DFT results

We ran BEEF-vdW on monoclinic GeP and found that its formation energy is 0.0 eV per atom. As measured, it has a formation enthalpy of -21 kJ/mol, or -0.109 eV/atom (298.15 K).

When Heusler Rh$_2$MnSn is calculated with DFT-PBEsol, the volume is 15 Å^3/atom. Experiment gives Rh2MnSn (Fm-3m) a volume of 15.27 Å³/atom (diffraction).

When Cu$_3$N in Pm-3m (r2SCAN-optimized structure) is calculated with mBJ, the computed direct band gap is 1.02 eV. In the lab, Cu3N (Pm-3m) shows a smallest direct gap of 2.22 eV (film, deposited at N2 flow ratio 0.7, 5.0 Pa, Tauc plot).

We ran revPBE+D3 on Mg$_2$Pb in Fm-3m and found that its single-crystal elastic constant C33 is 72.3 GPa, its single-crystal elastic constant C44 is 31.4 GPa and its single-crystal elastic constant C66 is 31.4 GPa. Experiment gives Mg2Pb (Fm-3m) a C44 of 30.9 GPa.